| formula | symmetry | system | functional | remark | result | observed |
|---|---|---|---|---|---|---|
| cubic WO$_3$ | - | substitutional Cd impurity at the W site, on 1 of 8 sublattice sites | PBEsol | - | theoretical HOMO-LUMO gap 0.000 eV | - |
| BaCd | #221 | - | LDA | - | electronic density of states near the Fermi level (within about 0.2 eV) 0.746 states/eV per atom; Fermi velocity averaged over the Fermi surface 6.027 10⁵ m/s | - |
| Ti$_3$SiC | #62 | - | PBEsol | - | K$_0$ 171 GPa | - |
| epsilon-FeSi | - | substitutional Rh impurity at the Fe site, on 1 of 32 sublattice sites | SCAN+rVV10 | doubtful: the moment doesn't fit the electron count, so bands are partly filled on this k-mesh | theoretical HOMO-LUMO gap 0.000 eV | - |
| Ag$_3$PSe$_4$ | #31 | (100) surface plane, 15.7 Å thin film | SCAN | - | conduction band minimum below the vacuum level 4.33 eV | - |
| white tin (Sn) | - | - | MS2 | - | theoretical electronic band gap 0.00 eV | band gap = 0 eV (a metal, no gap) |
| TaGaOCl4 | C2 | 2D sheet, 3 layers | r2SCAN | - | ionisation energy 7.16 eV | - |
| ordered Cd$_{0.4}$Zn$_{0.6}$O | #166 | - | r2SCAN+rVV10 | - | theoretical width of the largest electronic gap close to E$_F$ 0.704 eV; theoretical HOMO-LUMO gap 0.704 eV | Cd0.4Zn0.6O (alloy, wurtzite, P63mc): optical gap = 2.95 eV (direct, electrodeposited polycrystalline film, optical transmission) |
| ordered Hf$_{0.5}$Zr$_{0.5}$MoO$_5$ | #2 | - | r2SCAN | - | electron effective mass 1.18 m₀ | - |
| Ra$_2$Na$_3$AgSi$_2$S$_8$ | #3 | - | PBEsol | - | theoretical electronic band gap 2.24 eV | - |
| SnPS$_3$ | - | 2D form | PBEsol | - | cell length a 6.515 angstrom; z$_{max}$ − z$_{min}$ of the atomic positions 3.316 angstrom | - |
| Y3Ni | Pnma | (100) surface, 10.2 Å film | PBEsol | - | work function φ 2.81 eV | - |
| Ge$_2$Sb$_2$SeTe$_4$ | #8 | substitutional Sn impurity at the Sb site (next to 2 Se and 4 Te), on 1 of 8 sublattice sites | r2SCAN+rVV10 | doubtful | substitutional energy -0.30 eV | - |
| ordered PbS$_{0.8}$Te$_{0.2}$ | #71 | (001) surface plane, 10.6 Å thin film | r2SCAN | - | surface energy γ 0.48 J/m2 | - |
| Mg$_2$Pt | #140 | substitutional Tl impurity at the Mg site, on 1 of 16 sublattice sites | r2SCAN+SOC | - | electronic density of states near the Fermi level (within about 0.4 eV) 0.304 states/eV per atom | - |
| Sc4C2F3 | - | P substituting for C in a sheet, 1 in 8 | r2SCAN | - | cell length a 3.333 angstrom; z$_{max}$ − z$_{min}$ of the atomic positions 10.42 angstrom; average nearest-neighbor distance at the 6-coordinate dopant site 2.425 angstrom; change in the in-plane area per atom 3.002 % | - |
| Nb3Ni5Sb5 | C2 | (100) surface, 9.2 Å film | PBEsol | - | surface energy γ 1.75 J/m2 | - |
| K$_2$PdS$_2$ | #36 | (010) surface plane, 11.5 Å thin film | r2SCAN+SOC | doubtful: it includes the strain energy of another functional's geometry | surface energy γ 0.58 J/m2 | - |
| SrPt2In2 | P-1 | Pb substituting for In (4-fold site), 1 in 12 | r2SCAN+rVV10+SOC | doubtful: it includes the strain energy of another functional's geometry | substitutional energy 0.53 eV | - |
| 1T-SiTe$_2$ | - | substitutional Re impurity at the Si site, doped with 25% rhenium | r2SCAN | - | electronic density of states near the Fermi level (within about 0.4 eV) 0.615 states/eV per atom | - |
| PtAgCu$_2$ | #123 | substitutional Li impurity at the Ag site, on 1 of 8 sublattice sites | EV93 | - | electronic density of states near the Fermi level (within about 0.4 eV) 0.406 states/eV per atom | - |
| PdPt$_3$Ge$_2$ | #26 | - | MACE-MPA-0 (machine-learned potential) | doubtful: it relaxed to a cell whose proportions differ from the given one's by over 8%; without LO-TO splitting | maximum zone-center phonon frequency (no LO-TO splitting) 246 1/cm | - |
| Y$_2$InN | #63 | (001) surface plane, 7.2 Å thin film | PBEsol | - | surface energy γ 1.07 J/m2 | - |
| Ta2Nb4Si5 | C2/c | Zr substituting for Ta, 1 in 8 | r2SCAN | - | electronic density of states near the Fermi level (within about 0.4 eV) 0.468 states/eV per atom | - |
| Ir$_4$Co$_6$AgRh | #42 | - | PET-OMat-S (machine-learned potential) | - | K$_0$ 169 GPa | - |
| Mg$_3$Sn$_5$O$_8$ | #35 | - | rev-vdW-DF2 | - | average volume per atom 18.0 Å³ per atom | - |
| cubic BaMoO$_3$ | - | substitutional K impurity at the Ba site, doped with 12.5% potassium | r2SCAN+SOC | doubtful | electronic density of states near the Fermi level (within about 0.4 eV) 0.364 states/eV per atom | - |
| hexagonal Mn$_3$Sn | #194 | - | PBEsol | - | electronic density of states near the Fermi level (within about 0.4 eV) 1.248 states/eV per atom; spin polarisation near the Fermi level 31.69 %; largest atomic spin magnetic moment 1.649 Bohr magnetons | ordered moment = 3 μB (hexagonal, AB-stacked breathing kagome, for Mn, neutron diffraction) |
| Pt4Ni3PdAu4Ga4 | I4mm | - | r2SCAN | - | average volume per atom 14.5 Å³ per atom | - |
| Ti2CF2 | P-3m1 | sheet, 2 layers | mBEEF | - | electronic density of states near the Fermi level (within about 0.2 eV) 0.357 states/eV per atom | - |
| Mg3Ir2PtIn3 | P-62m | - | HSE06 | - | electronic density of states near the Fermi level (within about 0.4 eV) 0.338 states/eV per atom | - |
| La$_2$Ni$_4$AlP$_3$ | #115 | substitutional Ga impurity at the Al site, on 1 of 4 sublattice sites | HSE06 | - | substitutional energy 0.12 eV | - |